Calculated properties

[DFT-PBEsol] Fe2CoNi (Pmmm), (110) surface, 8.2 Å film: workfunction = 4.78 eV
[DFT-PBEsol] ZrO2 (P42/nmc), neutral Zr vacancy, 24-atom cell, Zr-rich: formation energy = 16.60 eV
[DFT-PBE] LiGeNbO5 (No. 62), neutral V(O) (site 1 of 4), 32-atom cell, from the pure elements: formation energy = 3.19 eV
[DFT (r2SCAN)] L10 FePd: magnetization M = 1.72 μB/atom; vs expt.: FePd (disordered fcc, Fm-3m): saturation moment per atom = 1.5 μB (298 K, atomically disordered)
[hybrid DFT (HSE06)] MgTiO3, neutral Ti(Mg) in a sheet, 30-atom cell (remark: doubtful): E_vac − E_CBM = 1.95 eV
[DFT-PBEsol] CaAgAs (No. 189) (remark: doubtful): Voigt–Reuss–Hill shear modulus = 42.30 GPa, VRH-averaged elastic modulus E = 105.7 GPa, elastic constant C11 = 122.4 GPa, elastic constant C12 = 40.14 GPa, elastic constant C13 = 45.82 GPa, elastic constant C33 = 124.2 GPa
[DFT-PBEsol] wurtzite CdTe: a = 4.592 Å, c-axis lattice parameter = 7.529 Å, density = 5.798 g/cc, mean distance to the closest neighbouring atom = 2.815 Å, separation of the closest pair of atoms = 2.815 Å; vs expt.: a = 4.57, c = 7.47 Å, density = 5.9 g/cm³ (wurtzite, 300 K)
[r²SCAN+rVV10] LuOs2Si2(100) slab (No. 139), 4.1 Å film: calculated bandgap energy = 0.00 eV
[SevenNet-0 (machine-learned potential)] CdSiP2 (R3m): cell volume per atom = 22.3 Å^3/atom
[LDA (VWN)] TiSi, (010) film, about 13 Å thick, with Ta for the outermost Ti: density of states within about 0.2 eV of the Fermi energy = 0.699 states/eV per atom
[AM05] K2PtH6 (No. 225), neutral V(K), 36-atom cell: net spin magnetic moment per cell = 1 Bohr magnetons, maximum local spin moment = 0.042 Bohr magnetons
[DFT-PBEsol] Cr3TaCN3 (P3m1), (11-20) surface, 4.1 Å film (remark: doubtful): mean distance to the closest neighbouring atom = 1.920 Å, z_max − z_min of the slab's atomic positions = 2.888 Å, separation of the closest pair of atoms = 1.840 Å
[r²SCAN+D3(BJ)] alpha-Bi2Se3, 2D form, 1 layer: E_vac − E_VBM = 6.20 eV
[DFT (r2SCAN)] In2GaBAlSb5 (No. 5) (remark: doubtful: the gap is so narrow that the bands may be inverted): electron effective mass m* = 0.03 m₀
[PBE+D3(BJ)] PdTiMoSe6 (No. 8): density of states within about 0.2 eV of the Fermi energy = 0.252 states/eV per atom
[DFT-PBEsol] InAlSb2 (P3m1): cell volume per atom = 31.9 Å^3/atom